With MACE-MPA-0 (machine-learned potential), we obtain for CuCrS2 in R3m (-2% biaxial strain in the (0001) plane) a mean atomic volume of 16.2 A^3/atom. In experiments on unstrained CuCrS2 (R3m), the volume is 16.35 Å³/atom (300 K, diffraction).

With GGA-PBEsol, we obtain for Nb₃WO₈ in No. 65 a mean atomic volume of 11.5 A^3/atom.

With GGA-PBEsol, we obtain for gamma-P3N5 in Imm2 (+1.2% biaxial strain in the (001) plane) a mean atomic volume of 9.5 A^3/atom. Experimentally, unstrained P3N5 (Imm2) has a volume of 9.25 Å³/atom (diffraction).

With PET-OMat-S (machine-learned potential), we obtain for GaAlSb₂ in No. 156 (-1.5% (112̄0) biaxial strain) a mean atomic volume of 29.6 A^3/atom.

With vdW-DF-cx, we obtain for NiAg₂Cu₄ in No. 107 (pressure: 4 GPa) a mean atomic volume of 12.6 A^3/atom.

With PET-OMAD-S (machine-learned potential), we obtain for GaAlN₂ in No. 156 (-3% (0001) biaxial strain) a mean atomic volume of 10.4 A^3/atom.

With optB88-vdW, we obtain for Ag2AuSn in P3m1 (at 8 GPa) a mean atomic volume of 18.7 A^3/atom.

Calculations on cubic BaNbO₃ with GGA-PBE yield a mean atomic volume of 14.0 A^3/atom. Experimentally, BaNbO3 (Pm-3m) has a volume of 13.18 Å³/atom (diffraction).

With PET-OMat-S (machine-learned potential), we obtain for TaCoSi₂ in No. 47 a mean atomic volume of 13.3 A^3/atom.

Calculations on MoSSe in No. 187 (+1% (0001) biaxial strain) with LDA yield a mean atomic volume of 18.4 A^3/atom.

Calculations on InGaP₂ in No. 115 with GFN1-xTB (tight binding) yield a mean atomic volume of 24.1 A^3/atom.

With GGA-PBEsol, we obtain for ThPd in No. 62 (+1.5% (001) biaxial strain) a mean atomic volume of 23.7 A^3/atom. Measurements on unstrained ThPd (Pnma) find a volume of 24.25 Å³/atom (diffraction).

Calculations on SnGeSi₂O₈ in No. 6 with rigid-ion Morse (force field) yield a mean atomic volume of 9.5 A^3/atom.

With LDA, we obtain for Fe₂PtNi in No. 47 (+3% (001) biaxial strain) a mean atomic volume of 12.3 A^3/atom.

With rev-vdW-DF2, we obtain for Sn₄P₃ in No. 166 a mean atomic volume of 24.9 A^3/atom.

With LDA, we obtain for Sn₂GeSi in No. 11 a mean atomic volume of 26.5 A^3/atom.